langbeinite-type Tl$_{2}$Ni$_{2}$(SO$_{4}$)$_{3}$, temperature: 300 by Boltzmann equation in r²SCAN+U -> mean relative phonon linewidth at room temperature (r2SCAN+U) 6.6 %, fraction of the lattice thermal conductivity from wave-like tunneling at room temperature in r2SCAN with a Hubbard U correction 59 %
TlSiTe$_{3}$ in R$\bar{3}$, rhombohedral, (01$\bar{1}$5) surface plane by r2SCAN -> E$_{surf}$ 0.11 J m⁻²
Be$_{5}$ZnAs$_{2}$Se$_{3}$ in C222$_{1}$, orthorhombic by r²SCAN+rVV10 -> net magnetization 0.00 μ_B/atom
Mg2Al7O in R-3m, spin-orbit: if heavy by r2SCAN -> ρ(300 K) for 8 nm × 8 nm wire (r2SCAN, SOC-corrected where applicable) 10.6 μΩ·cm
thorium tin oxide (Th$_{3}$SnO$_{8}$) in Pca2$_{1}$, orthorhombic, wavelength: 248, thickness: 2000, diameter: 80, bias: 5, gap: HSE06, bands: semilocal by a photodiode's simulation (drift-diffusion, with HSE06's gap and AMSET on r²SCAN's bands) -> PD bandwidth 3.58 GHz, photodiode quantum efficiency (QE) at 248 nm 100 %, bandwidth-efficiency product 3.58 GHz, photodiode saturation current density 606.7 A/cm²
Ni6VO8 in Fm-3m by r²SCAN+U -> mass per unit volume 6.05 g/cm^3
Ti$_{4}$NbC$_{3}$N$_{2}$ in I4/mmm, tetragonal by linear response in r²SCAN -> electron-phonon coupling parameter λ$_{el}$-ph 0.66
cesium gallium fluoride (CsGa$_{2}$F$_{6}$) in Fd$\bar{3}$m, cubic by r2SCAN -> net magnetization 0.00 μ_B/atom
cadmium indium tin phosphide (CdIn$_{2}$SnP$_{4}$) in I$\bar{4}$2m, tetragonal by r2SCAN -> r2SCAN electronic dielectric constant 10.17
Hg2GeTe4 in I-42m by HSE06 -> calculated E$_{g}$ (direct) 1.15 eV [observed: Hg2GeTe4 (I-4): band gap = 0.4 eV (polycrystal, Goldsmid-Sharp estimate from the measured Seebeck maximum)]
scandium antimonide (Sc$_{2}$Sb) in P4/nmm, tetragonal by r2SCAN (remark: the magnetic order is undecided) -> net magnetization 0.14 μ_B/atom
LiBO2 in Pna21 by r2SCAN -> ΔE$_{f}$ -2.56 eV per atom [observed: LiBO2 (P21/c): formation enthalpy = -2.6375 eV/atom]
magnesium bismuth nitride (Mg$_{24}$Bi$_{8}$N$_{7}$) in Pm$\bar{3}$m, cubic by Meep, on r²SCAN -> wire-grid polarizer extinction ratio at 365 nm 44.9 dB, wire-grid polarizer transmittance at 365 nm 61 %
calcium iron scandium oxide (CaFeScO$_{4}$) in P2$_{1}$/m, monoclinic, gap: HSE06, wavelength: 193, thickness: 500 by r²SCAN+U -> calculated Kane energy parameter of the lowest vertical band-to-band transition 0.05 eV
YBiGaSbO7 in Ima2, wavelength: 248, thickness: 2000, diameter: 50, bias: 3, gap: HSE06, bands: semilocal by a photodiode's simulation (drift-diffusion, with HSE06's gap and AMSET on r²SCAN's bands) -> PD bandwidth 1.62 GHz, photodiode quantum efficiency (QE) at 248 nm 100 %, bandwidth-efficiency product 1.62 GHz, photodiode saturation current density 213.1 A/cm²
Al$_{4}$AsP$_{3}$ in Amm2, orthorhombic, (124) surface plane by r²SCAN+rVV10 -> E$_{surf}$ 1.11 J m⁻²
beryllium aluminum fluoride (Be$_{2}$AlF$_{7}$) in P312, trigonal, temperature: 300, grain: 20 by r2SCAN -> r2SCAN Boltzmann-transport lattice thermal conductivity κ$_{l}$ along the best-conducting direction at room temperature 10.20 W/m-K, κ$_{L}$ (avg., isotopically pure, 300 K, r2SCAN-BTE) 9.88 W/m-K, 4ph scattering rate Γ$_{4ph}$ normalised by the total rate for heat-carrying modes at room temperature (BTE with r2SCAN force constants) 10.9 %, phonon MFP at 50% of cumulative κ$_{L}$ at room temperature from the Boltzmann transport equation with r2SCAN 40.9 nm, lattice contribution to the thermal conductivity along a at room temperature (Boltzmann transport, r2SCAN functional) 10.20 W/m-K, b-axis lattice thermal conductivity at room temperature from the Boltzmann transport equation with r2SCAN 10.20 W/m-K
lithium zinc indium sulfide (LiZn$_{2}$InS$_{4}$) in I$\bar{4}$2m, tetragonal by TASK -> calculated band gap 3.63 eV
ZrCuPS in Pnma, orthorhombic by r2SCAN -> calculated band gap 0.00 eV
magnesium tantalum nitride (MgTaN$_{2}$) in I4$_{1}$/amd, tetragonal, (100) surface plane by r2SCAN -> E$_{vac}$ − E$_{F}$ 2.22 eV
zinc beryllium selenide (ZnBe$_{3}$Se$_{4}$) in P$\bar{4}$3m, cubic by Boltzmann equation in r²SCAN -> off-diagonal share of the lattice thermal conductivity at room temperature from r2SCAN Boltzmann transport 0.65 %, anisotropy factor κ$_{lat}$(max)/κ$_{lat}$(min) at room temperature from the BTE with the r2SCAN meta-GGA 1.00, lattice thermal conductivity along the least conductive direction at room temperature (BTE, r2SCAN) 28.71 W/m-K, ⟨Γ/ω⟩ (phonon BTE, r2SCAN, 300 K) 0.50 %, direction-averaged lattice contribution to the thermal conductivity at room temperature from Boltzmann transport theory at the r2SCAN level 28.71 W/m-K, average lattice thermal conductivity at room temperature for a grain size of 20 nm (r2SCAN) 5.2 W/m-K
cadmium zinc sulfide (CdZn$_{4}$S$_{5}$) in R3m, rhombohedral, temperature: 300 by r2SCAN -> r2SCAN Boltzmann-transport lattice thermal conductivity κ$_{l}$ along the best-conducting direction at room temperature 12.02 W/m-K, κ$_{L}$ (avg., isotopically pure, 300 K, r2SCAN-BTE) 11.38 W/m-K, 4ph scattering rate Γ$_{4ph}$ normalised by the total rate for heat-carrying modes at room temperature (BTE with r2SCAN force constants) 20.7 %, phonon MFP at 50% of cumulative κ$_{L}$ at room temperature from the Boltzmann transport equation with r2SCAN 119.8 nm, lattice contribution to the thermal conductivity along a at room temperature (Boltzmann transport, r2SCAN functional) 12.02 W/m-K, b-axis lattice thermal conductivity at room temperature from the Boltzmann transport equation with r2SCAN 12.02 W/m-K
LaY$_{3}$Rh$_{3}$PtSbTe$_{3}$ in Amm2, orthorhombic, temperature: 600, bands: hse06, carriers: holes, doping: 19 by AMSET without the carriers' screening of phonons (r²SCAN's bands fitted to HSE06's, with spin-orbit coupling) -> Seebeck coefficient calculated with AMSET at 600 K and a hole concentration of 10¹⁹ cm⁻³ 283 μV K⁻¹, p-type PF_max (AMSET, 600 K) 34.3 μW/(cm K²), maximum p-type power factor along the best axis at 600 K from AMSET 39.2 μW/(cm K²), thermoelectric power factor (PF) anisotropy ratio, best/worst axis, with hole doping optimized for the best axis (AMSET, T = 600 K) 1.4, ZT_max (p-type, T = 600 K, κ$_{ph}$ assumed) 1.08
Cd$_{2}$Ge$_{2}$AsP$_{3}$ in Pc, monoclinic by r2SCAN -> atomic volume 23.1 Å3/atom